Calculated properties

Within SOGGA11, famatinite-type In3GaAs4 (space group I-42m) is found to have an average volume per atom of 27.3 Å^3/atom.

Li3NbV2Co3Al3 (space group Imm2) was studied in DFT (PBEsol), where its average volume per atom equals 12.0 Å^3/atom.

Nb4TaCN4 (space group P-6m2) was studied in DFT (r2SCAN), where its average volume per atom equals 11.0 Å^3/atom.

Within DFT (r2SCAN), lautite (CuAsS) is found to have an average volume per atom of 19.3 Å^3/atom. Measurements on it find a volume of 19.35 Å³/atom (298 K, diffraction).

Within hybrid DFT (HSE06), TaWSi2 (space group Amm2) is found to have an average volume per atom of 14.6 Å^3/atom.

Mg2PbSiAs4 (space group I-4) was studied in hybrid DFT (HSE06), where its average volume per atom equals 26.2 Å^3/atom.

K2Lu4TaNbO12 (space group Cm) was studied in SevenNet-l3i5 (machine-learned potential), where its average volume per atom equals 13.7 Å^3/atom.

Within optB88-vdW, HfPtS4 (space group P-3m1) (+2% biaxial strain in the (0001) plane) is found to have an average volume per atom of 21.3 Å^3/atom.

AuSn2 (space group Pnnm) was studied in DFT (r2SCAN), where its average volume per atom equals 25.3 Å^3/atom. As measured, AuSn2 (Pbca) has a volume of 23.72 Å³/atom (diffraction).

Within DFT (PBEsol), Cs2PbClI2Br3 (space group Fmm2) is found to have an average volume per atom of 37.6 Å^3/atom.

Within DFT (r2SCAN), LaYIr4 (space group F-43m) is found to have an average volume per atom of 18.5 Å^3/atom.

rubidium tetrachlorozincate (space group I4/mmm) was studied in AM05, where its average volume per atom equals 28.8 Å^3/atom. In the lab, Rb2ZnCl4 (Pnma) shows a volume of 30.21 Å³/atom (diffraction).

Within hybrid DFT (HSE06), Na2AsF5 (space group I4mm) is found to have an average volume per atom of 14.4 Å^3/atom.

Within vdW-DF2, Sc3VO4Br4 (space group Fmm2) (P = 1.5 GPa) is found to have an average volume per atom of 20.3 Å^3/atom.

Within AM05, TaVSn2 (space group I4mm) (at 3 GPa) is found to have an average volume per atom of 19.8 Å^3/atom.

BAlAs2 (space group Pmm2) ((001)-plane biaxial strain: +3%) was studied in PET-OMat-S+D3(BJ) (machine-learned potential), where its average volume per atom equals 18.4 Å^3/atom.

Within DFT (LDA), CsCuO2 (space group Cmcm) is found to have an average volume per atom of 20.3 Å^3/atom. In experiments on it, the volume is 21.59 Å³/atom (diffraction).

Within DFT (r2SCAN), zinc metatitanate (space group Cmc21) is found to have an average volume per atom of 10.5 Å^3/atom.

RuAl3 (space group Pm-3n) was studied in PET-OMAD-S (machine-learned potential), where its average volume per atom equals 14.3 Å^3/atom.

RbKSn2Sb2 (space group P4mm) was studied in vdW-DF-cx, where its average volume per atom equals 38.9 Å^3/atom.

Within WC, Sr8BaLaZn2 (space group I4/mmm) is found to have an average volume per atom of 39.6 Å^3/atom.

PbSbO2I (space group I4mm) was studied in DFT (r2SCAN), where its average volume per atom equals 21.6 Å^3/atom.

Within vdW-DF3-opt2, molybdenum triboride (space group R-3m) is found to have an average volume per atom of 9.1 Å^3/atom.

In3B2AsSb4 (space group R3m) was studied in DFT (PBEsol), where its average volume per atom equals 26.2 Å^3/atom.

monoclinic Ga2S3 (space group Cc) was studied in WC, where its average volume per atom equals 21.5 Å^3/atom. When it is measured, the volume is 21.34 Å³/atom (294 K, diffraction).

Within r2SCAN+SOC, scandium monogermanide (space group Cmcm) is found to have an average volume per atom of 19.1 Å^3/atom.

Within r2SCAN+D3(BJ)-ATM+SOC, Rb2AuCuSe2 (space group C2/m) is found to have an average volume per atom of 33.3 Å^3/atom.

Sr2CdPbTe4 (space group P2/m) was studied in PET-OMAD-S (machine-learned potential), where its average volume per atom equals 33.3 Å^3/atom.

BaSrSn (space group F-43m) was studied in PET-MAD-S 1.6+D3(BJ) (machine-learned potential), where its average volume per atom equals 45.6 Å^3/atom.

Within r2SCAN+SOC, W2IrNi (space group Pmm2) (+3% uniaxial strain along [100]) is found to have an average volume per atom of 14.3 Å^3/atom.

Cd2Hg2ZnSe5 (space group Cm) ((001)-plane biaxial strain: +0.75%) was studied in DFT (PBEsol), where its average volume per atom equals 27.3 Å^3/atom.

HfOsP (space group P-62m) was studied in DFT (r2SCAN), where its average volume per atom equals 15.0 Å^3/atom.